monoclinic InSc3O6 (Pm), at p = 4 GPa by GLLB-SC → computed direct band gap 5.442 eV
monoclinic PtCo3Ge2Si2 (Pm), at p = 12 GPa by r2SCAN → d_max from Pt to its first coordination shell 2.836 Å, (V − V0)/V0 -5.489 %
OsBC (P63mc) by optB86b-vdW → density of electronic states g(E) within roughly 0.2 eV on either side of the Fermi level 0.496 states/eV per atom
orthorhombic barium metatitanate (Amm2), (010) plane strained biaxially by -1.5% by HSEsol → computed direct band gap 4.250 eV; vs experiment: unstrained BaTiO3 (tetragonal, P4mm): smallest direct gap 3.05 eV (single crystal, 298 K, from k^2 extrapolation, optical absorption edge)
tetragonal strontium zincate (P4/mmm) by MACE-MPA-0 (machine-learned potential) → wavenumber of the lowest-lying optical phonon at the Brillouin zone centre (negative if imaginary) -227.9 1/cm
tetragonal Sr2ZrTiO6 (I4/m) by r2SCAN (remark: doubtful) → effective mass of electrons 0.78 m0
pyrochlore indium digermanate, (110)-plane biaxial strain: +1%, cell clamped out of plane by r2SCAN → E(ε) − E(0) 3.277 meV/atom, mean in-plane stress σ∥ (positive = tensile) 4.880 GPa
fcc indium metal by PBEsol → volume per atom 25.4 Å³/atom; vs experiment: In (I4/mmm): volume 26.02 Å³/atom (diffraction)
cubic Zr2CuSe4 (Fd-3m) by GFN1-xTB (tight binding) → density of electronic states g(E) within roughly 0.4 eV on either side of the Fermi level 0.864 states/eV per atom, Hill-averaged shear modulus GH 22.24 GPa, modulus of elasticity (Hill average) 60.34 GPa, second-order elastic constant C11 94.35 GPa, second-order elastic constant C12 57.94 GPa, second-order elastic constant C44 25.43 GPa
trigonal InAuSb2 (P3m1) by LDA → density of electronic states g(E) within roughly 0.2 eV on either side of the Fermi level 0.548 states/eV per atom, ⟨vF⟩ 6.276 10⁵ m/s
trigonal SnSi4C5 (P3m1) by PBE → effective mass of electrons 0.36 m0
triclinic In2Ga3AsN4 (P1), [001] axis strained uniaxially by +2.4% by GFN1-xTB (tight binding) → E(ε) − E(0) 2.899 meV/atom, uniaxial stress (tension positive) 2.470 GPa
zinc metasilicate ilmenite, [1-100] axis strained uniaxially by -0.75% by PBE → lattice parameter c 14.02 Å, calculated density 5.054 g/cm³, ⟨dNN⟩ 1.828 Å, smallest first-neighbour distance of zinc 1.984 Å, d_max from Zn to its first coordination shell 1.997 Å, ⟨ε⊥⟩ 0.232 %; vs experiment: unstrained ZnSiO3 (ilmenite, R-3): a = 4.746, c = 13.757 Å, density 5.253 g/cm³ (X-ray density, powder X-ray diffraction)
orthorhombic MoCrO6 (Amm2), (001)-plane biaxial strain: +3.6%, cell clamped out of plane by PBE → computed electronic band gap 1.33 eV
ZnSnN2 (P-6m2) by r2SCAN (remark: doubtful: it includes the strain energy of another functional's geometry) → E_f 0.63 eV per atom
tetragonal lead(II) titanate by PBEsol (remark: doubtful) → effective mass of electrons 1.02 m0
orthorhombic Pb2ZrSnO6 (Pmm2), (001) plane strained biaxially by -0.5% by PBE → harmonic mean of the directional hole effective masses 0.656 m0, E(ε) − E(0) 0.536 meV/atom, mean in-plane stress σ∥ (positive = tensile) -1.073 GPa
tetragonal YSc2InN4 (I4/mmm), uniaxial ε_[110] = -4.5%, ε⊥ = 0 by PBE → ⟨dNN⟩ 2.293 Å, smallest first-neighbour distance of indium 2.293 Å, d_max from In to its first coordination shell 2.336 Å
rock salt zinc monoxide (Fm-3m) by PBE → highest Γ-point phonon frequency of the simulation cell 498.1 1/cm
rhombohedral Mg2Pt3O8 (R-3m), (10-10) plane strained biaxially by +1% by MACE-MPA-0 (machine-learned potential) → volume per atom 12.2 Å³/atom
orthorhombic BST 50/50 (Amm2), [100] axis strained uniaxially by -1% by rigid-ion Morse (force field) (remark: doubtful) → volume per atom 12.4 Å³/atom
monoclinic Ge3Si2C (Cm), +4.5% shear, axes [001] and [010] by AM05 → computed electronic band gap 0.00 eV
tetragonal Pt3Ni3Sb2 (P-4m2) by PBE → density of electronic states g(E) within roughly 0.2 eV on either side of the Fermi level 0.880 states/eV per atom
hexagonal WMoS2Se2 (P-6m2), [1-100] axis strained uniaxially by +1% by LDA → volume per atom 18.2 Å³/atom
GaScAl2O6 (R3), -0.8% biaxial strain in the (11-20) plane by PBE (remark: doubtful) → harmonic mean of the directional hole effective masses 1.737 m0
trigonal LiIn2 (P-3m1) by PBE → computed electronic band gap 0.00 eV
cubic perovskite caesium calcium fluoride, +1.12% shear, axes [110] and [001] by PBE → E(ε) − E(0) 0.179 meV/atom, shear component of the stress tensor 0.265 GPa
alpha-elemental tantalum by r2SCAN → density of electronic states g(E) within roughly 0.2 eV on either side of the Fermi level 1.255 states/eV per atom, ⟨vF⟩ 6.172 10⁵ m/s
cubic perovskite caesium lead triiodide by PBEsol0 → computed electronic band gap 2.57 eV
hexagonal ZnSnSeTe (P-6m2), with the lattice vectors of CdSnSeTe by r²SCAN+D3(BJ) → ⟨dNN⟩ 2.697 Å, average distance from the Zn site to its 3 nearest neighbors 2.619 Å
monoclinic Co3Fe (C2/m) by PET-OMat-S (machine-learned potential) → E_f 0.02 eV per atom
GeSSe, atomically thin sheet by PBE (remark: doubtful) → valence band maximum below the vacuum level 5.67 eV